Simulation summary

compound; symmetry; case; method; remark; result; lab value
silver(II) fluoride; P4_2/mnm; -; GGA-PBEsol; -; calculated band gap 0.00 eV; AgF2 (alpha-AgF2, Pbca): band gap = 2.2 eV (ceramic, spectroscopic ellipsometry)
Mg2ZrSnO6; P4/mmm; -; GGA-PBE; -; mean electron mass 0.26 m_e; -
Li6Hf2O7; C2/c; -; GGA-PBE; -; volume 10.4 Å³/atom; -
InGa3Te2Se2; P3m1; (0001) biaxial strain, ε_∥ = -2.4%, ε_⊥ = 0; SevenNet-0+D3(BJ) (machine-learned potential); without LO-TO splitting; top optical phonon 278 cm-1; -